Simulation summary

formula, symmetry, system, functional, remark, result, measured
V2HfSe6, C2/m, -, optPBE-vdW, -, ΔHf -0.89 eV per atom, -
ZnCoSe2, P-4m2, -, HSE12s, -, maximum local spin moment 2.663 μB, -
Y2Mg, I4/mmm, on the lattice of MgLa2, LDA (VWN), -, density of states N(E) averaged over approximately EF ± 0.2 eV 1.786 states/eV per atom; average Fermi velocity 1.804 10⁵ m/s, -
FeLiNa2H6, Fm-3m, -, PET-OMat-S (machine-learned potential), -, bulk modulus 40 GPa, -
VCu3, P63/mmc, -, PBEsol+SOC, -, net magnetic moment μ 0.00 μB per atom, -
Hf4Ni3, P6/mmm, on the lattice of Ta4Ni3, r²SCAN, -, bulk modulus 229 GPa, -
C12H10Cl2HgN2O4, P-1, at 1 GPa, HSE06+D3, doubtful, direction-averaged hole mass mh (harmonic mean) 2.061 m0, -
CsRbWO4, I-4, -, LDA, -, me* 0.51 m0, -
RhNiTi2Al4, Imm2, -, r²SCAN, -, calculated E_gap 0.00 eV, -
Rb4TeSSe4, Cm, +1.6% biaxial strain in the (100) plane, MACE-MPA-0 (machine-learned potential), -, strain energy 1.123 meV atom⁻¹; direction-averaged in-plane stress σip (positive for tension) 0.292 GPa, -
Cr2Ir, Cmcm, -1.5% biaxial strain in the (001) plane, r²SCAN, -, a-axis length 2.629 Å; b 13.55 Å; c 4.160 Å; mass density 13.28 g cm⁻³; average nearest-neighbor distance 2.523 Å; distance from chromium to the closest atom in its first coordination shell 2.502 Å, -
V3Pb, Cmcm, -, MS-PBEl, -, average volume per atom 15.9 Å^3/atom, V3Pb (Pm-3n): volume 15.04 Å³/atom (diffraction)
Ge3SnS3Te, Amm2, -, SCAN, doubtful: it includes the strain energy of another functional's geometry, ΔHf -0.16 eV per atom, -
Al4CuCo3, Pmmm, on the lattice of Rh3CuAl4, r²SCAN, -, average nearest-neighbor distance 2.523 Å; mean bond length between the Co site and its 8 nearest neighbours 2.563 Å, -
Ni3V, P6_3/mmc, on the lattice of NbNi3, WC, -, calculated E_gap 0.00 eV, -
CdSnAs2, Ama2, -, GGA-PBEsol, -, density of states N(E) averaged over approximately EF ± 0.4 eV 0.137 states/eV per atom, -